{"compound": "AlGa4P4Sb", "space_group": "Imm2", "system": "-3% biaxial strain parallel to (001)", "method": "r²SCAN", "computed E_g [eV]": 0.6}
{"compound": "BaSrMo2O8", "space_group": "Pm", "system": "+0.8% biaxial strain in the (100) plane", "method": "DSH", "computed E_g [eV]": 7.6, "experiment": "BaSrMo2O8 (alloy, I41/a): band gap = 4.71 eV (nanostructure, UV-visible absorption)"}
{"compound": "CuRh", "space_group": "P4/nmm", "method": "GGA-PBEsol", "V/N [Å3/atom]": 13}
{"compound": "AuMg2N", "space_group": "R3m", "method": "LAK", "remark": "doubtful: it includes the strain energy of another functional's geometry", "formation enthalpy [eV per atom]": -0.6}
{"compound": "GaInGe2O7", "space_group": "Imma", "method": "r²SCAN", "remark": "doubtful", "hole eff. mass (directional harmonic avg.) [m_e]": 1.746}
{"compound": "InGeS3", "space_group": "P-31m", "method": "BEEF-vdW", "conduction-band effective mass [m_e]": 0.22}
{"compound": "Ca2MgSe3", "space_group": "Immm", "method": "HSE", "optical absorption threshold at 10 per micron [eV]": 4.425, "optical reflectivity at a wavelength of 589 nm [%]": 16.82, "n at 589 nm": 2.390, "imaginary part of the refractive index at 589 nm": 0.000, "n at 193 nm": 2.567, "imaginary part of the refractive index at 193 nm": 1.538}
{"compound": "Hg3BeS2Se2", "space_group": "Fmm2", "system": "+2% biaxial strain parallel to (001)", "method": "r²SCAN", "V/N [Å3/atom]": 24}
{"compound": "Cr3Ta4", "space_group": "P6/mmm", "method": "r²SCAN", "unit cell dimension a [Å]": 4.865, "unit cell dimension c [Å]": 5.237, "calculated density [g/cm^3]": 13.61, "average nearest-neighbor distance ⟨d_NN⟩ [Å]": 2.587}
{"compound": "La2PtCuZn4", "space_group": "Amm2", "method": "r2SCAN+SOC", "computed E_g [eV]": 0.0}
{"compound": "AlInBeTeSe3", "space_group": "P1", "method": "GGA-PBEsol", "remark": "doubtful", "relative permittivity ε_r (electronic contribution, averaged over directions)": 7.763, "direction-averaged n(0)": 2.786}
{"compound": "HgMnS2", "space_group": "P3m1", "method": "SevenNet-0 (machine-learned potential)", "remark": "without LO-TO splitting", "top zone-centre optical mode [cm^-1]": 275}
{"compound": "Au2SbAsS4", "space_group": "P1", "system": "-3% biaxial strain parallel to (010)", "method": "HSE", "computed smallest valence-to-conduction band gap at the same k-point [eV]": 2.247}
{"compound": "NOIF4", "space_group": "I4cm", "system": "under 3 GPa pressure", "method": "DD-r2SCANH", "computed smallest valence-to-conduction band gap at the same k-point [eV]": 3.334}
{"compound": "Ni5Co", "space_group": "P4/mmm", "system": "+1.6% strain applied along the [110] axis", "method": "GGA-PBEsol", "V/N [Å3/atom]": 10}
{"compound": "W4S3Se5", "space_group": "P3m1", "system": "-2.4% biaxial strain in the (0001) plane", "method": "r2SCAN+D3(BJ)", "V/N [Å3/atom]": 19}
{"compound": "Ti2TaSiC4", "space_group": "P3m1", "method": "revTPSS", "N(E) within ~0.2 eV of E_F [states/eV per atom]": 0.276}
{"compound": "ordered GaTe0.5S0.5", "space_group": "P63mc", "method": "v2-sregTM", "conduction-band effective mass [m_e]": 0.22}
{"compound": "GaSc4PS2", "space_group": "P2/m", "method": "r²SCAN", "calculated density [g/cm^3]": 3.798, "average nearest-neighbor distance ⟨d_NN⟩ [Å]": 2.637, "unit cell dimension a [Å]": 6.534, "b-axis lattice constant [Å]": 3.682, "unit cell dimension c [Å]": 6.610, "angle between the a and c axes of the conventional cell [degrees]": 108.7}
{"compound": "Cu6MoNb", "space_group": "P4/mmm", "system": "lattice fixed to that of NbMoAl6", "method": "HSE", "net magnetic moment μ [μB/atom]": 0.1}
{"compound": "magnesium metastannate", "space_group": "Pnma", "method": "HSE", "computed E_g [eV]": 4.0, "experiment": "MgSnO3 (phase not stated): optical gap = 3.38 eV (film, direct allowed, spray-deposited from 1:1 Mg:Sn solution, annealed at 500 C, Tauc plot)"}
{"compound": "AlInCu2SSe3", "space_group": "P1", "method": "MACE-MPA-0+D3(BJ) (machine-learned potential)", "remark": "without LO-TO splitting", "top zone-centre optical mode [cm^-1]": 396}
{"compound": "SnAg4Sb", "space_group": "C2/m", "method": "DFT-LDA", "remark": "doubtful: it includes the strain energy of another functional's geometry", "formation enthalpy [eV per atom]": 0.1}
{"compound": "Pb4MgTe2S2Se", "space_group": "C2/m", "method": "GGA-PBEsol", "isotropic aggregate V_S [km/s]": 1.786, "Debye characteristic temperature from elastic data [K]": 196.4}